First-principles data

Q: What does PET-OMAD-S (machine-learned potential) give for the Ti-Nb-W-Al compound TiNbWAl (I4/mmm)?
A: The formation energy per atom is -0.22 eV per atom.

Q: What does PET-OMat-S (machine-learned potential) give for the Ti-Rh compound TiRh (P2/m)?
A: The formation energy per atom is -0.75 eV per atom.
Measurements on TiRh (phase not stated) find a formation enthalpy of -143 kJ/mol, or -0.741 eV/atom (calorimetry at 1400 K, high-temperature mixing calorimetry).

Task: estimate the r²SCAN result for MgCdTe₂ (magnesium cadmium telluride) (I4̄2d).
Answer: formation energy per atom -0.81 eV per atom

Task: estimate the PET-OMAD-S (machine-learned potential) result for the Zr-Nb-Pd compound Zr₂Nb₂Pd (I4/mmm).
Answer: formation energy per atom -0.31 eV per atom

Q: What does r²SCAN give for YMnSi (P4/nmm)?
A: The formation energy per atom is -0.62 eV per atom.

Task: estimate the HSE06 result for Ti₄ZnInN₂ (titanium zinc indium nitride) (P6̄m2).
Answer: formation energy per atom -1.14 eV per atom

Q: What does HSE06 give for Hf2Al (I4/mcm)?
A: The formation energy per atom is -0.31 eV per atom.

Task: estimate the LDA result for Y3Sb2Te (P-3m1).
Answer: formation energy per atom -1.33 eV per atom

Q: What does LDA give for the Hf-Zr-Au-Sn compound HfZr₅AuSn (Pmm2) (remark: doubtful: it includes the strain energy of another functional's geometry)?
A: The formation energy per atom is -0.41 eV per atom.

Task: estimate the r2SCAN+D3(BJ)-ATM result for Pd2In (R3m).
Answer: formation energy per atom -0.29 eV per atom
Experiment gives Pd2In (Pnma) a formation enthalpy of -181.2 kJ/mol, or -0.6261 eV/atom (powder, 320 K, liquid-tin solution calorimetry).

Q: What does PBEsol give for Hf2N2S (Immm)?
A: The formation energy per atom is -1.85 eV per atom.

Task: estimate the PET-OMAD-S (machine-learned potential) result for PbMg4S3Se2 (C2/m).
Answer: formation energy per atom -1.18 eV per atom

Q: What does PBEsol give for ZrMn₂B₄ (zirconium manganese boride) (Imm2) (remark: doubtful: it relaxed to a cell whose proportions differ from the given one's by over 8%)?
A: The formation energy per atom is -0.46 eV per atom.

Task: estimate the RPA@r2SCAN result for AlIn₃O₄ (aluminum indium oxide) (Amm2).
Answer: formation energy per atom -1.83 eV per atom

Q: What does SevenNet-0 (machine-learned potential) give for Ru₄NiPd₃P₄ (ruthenium nickel palladium phosphide) (P4̄3m)?
A: The formation energy per atom is -0.46 eV per atom.

Q: What does PET-OMat-S (machine-learned potential) give for the Sc-Zr compound ScZr₃ (P6̄m2)?
A: The formation energy per atom is 0.00 eV per atom.